At the PBE+U level, MgGdPb intermetallic (Pnma) shows a volume of 27 Å^3/atom.
At the PET-OMat-S (machine-learned potential) level, Hf2CoNi2Si4 (Imm2) shows a volume of 16 Å^3/atom.
At the DFT-PBE level, η-AuSn4 (Ccce) shows a volume of 26 Å^3/atom. Measurements on AuSn4 (Aea2) find a volume of 24.84 Å³/atom (diffraction).
According to DFT-r2SCAN, ordered LiTa0.5Nb0.5O3 (P4/m) has a volume of 11 Å^3/atom.